Calculated properties

In the lab, NbN (hexagonal epsilon-NbN, P63/mmc) shows a bulk modulus of 360 GPa (powder, synchrotron XRD in diamond-anvil cell). DFT (r2SCAN) gives delta′-NbN (P63/mmc) a bulk modulus of 334 GPa.
revPBE gives InAgSe2 (R-3m) a density of states within about 0.2 eV of the Fermi level of 0.313 states/eV per atom and a mean Fermi velocity of 4.431 10⁵ m/s.